DFT results

* NiAg (Cmmm): GGA-PBEsol volume 13.7 A^3/atom
* Hf$_2$Si$_3$C$_5$ (#160), +1% biaxial strain in the (0001) plane: GGA-PBE volume 12.9 A^3/atom
* TaNb$_3$S$_8$ (#12), at 5 GPa: BLYP volume 19.7 A^3/atom
* Y$_2$CoAgBi$_2$ (#160), -2% biaxial strain in the (0001) plane: MACE-MPA-0 (machine-learned potential) volume 24.2 A^3/atom
* NaCl-type gallium nitride: r²SCAN volume 9.4 A^3/atom; vs lab value: GaN (P63mc): volume = 11.52 Å³/atom (diffraction)
* GeSb2Te4 (R-3m), +1% biaxial strain in the (0001) plane: WC volume 29.8 A^3/atom
* beryllium (#194): r²SCAN volume 7.9 A^3/atom; vs lab value: volume = 8.11 Å³/atom (diffraction)
* YIn$_4$N$_5$ (#87), +1.5% biaxial strain in the (001) plane: r²SCAN volume 13.3 A^3/atom
* BiGeSbTe4 (I-4m2): PET-OMat-S (machine-learned potential) volume 33.5 A^3/atom
* Ag3As (Pmm2): optB86b-vdW volume 17.7 A^3/atom
* cubic gallium phosphide: LDA volume 19.7 A^3/atom; vs lab value: volume = 20.24 Å³/atom (diffraction)
* TaNi3Cu3Ga (Pmmm), -0.8% uniaxial strain along [100]: PET-OMat-S (machine-learned potential) volume 12.5 A^3/atom